Simulation summary

LAK predicts that SnVSe2Te2 [P3m1] has a calculated bandgap energy of 0.0 eV.

hybrid DFT (HSE06) predicts that Al2Ga2TeS3Se2 [P1, #1] has a calculated bandgap energy of 2.8 eV.

AM05 gives GaInW2O8 [Imm2, #44] (external pressure of 3 GPa) a calculated bandgap energy of 0.0 eV.

HSE12 gives NbZr3Ga2 [Fmm2] a calculated bandgap energy of 0.0 eV.

hybrid DFT (HSE06) predicts that IGZO [R3m, #160] (-1% isotropic strain within the (10-10) plane) has a calculated bandgap energy of 3.0 eV. In the lab, unstrained InGaZnO4 (R-3m) shows a band gap of 3.27 eV (powder, optical gap).

DFT (PBEsol) predicts that LaCO3F [P-62m] (+1.2% shear strain between [0001] and [11-20]) has a calculated bandgap energy of 4.3 eV.

hybrid DFT (HSE06) predicts that Mg2Cd2ZnTe5 [R3m] has a calculated bandgap energy of 2.0 eV.

PBEsol+DMFT predicts that MoVO2 [R-3m, #166] has a calculated bandgap energy of 0.0 eV.

B3PW91 predicts that Ga2AlBAs4 [P-42m] has a calculated bandgap energy of 1.6 eV.

AM05 predicts that RhRuMoSi [I4/mmm, #139] has a calculated bandgap energy of 0.0 eV.

PBEsol+DMFT predicts that CoYC2 [Amm2, #38] has a calculated bandgap energy of 0.0 eV.

DD-RSH-CAM+SOC predicts that thallium oxychloride [Pmmn, #59] has a calculated bandgap energy of 2.8 eV.